Experiment gives BaCu2Se2 (I4/mmm) a volume of 21.52 Å³/atom (diffraction). With r2SCAN, we obtain for BaCu2Se2 (I4/mmm) a volume per atom of 21.7 Å^3/atom.

With SevenNet-0 (machine-learned potential), we obtain for As3Cr2Mn (P-3m1) a volume per atom of 16.1 Å^3/atom.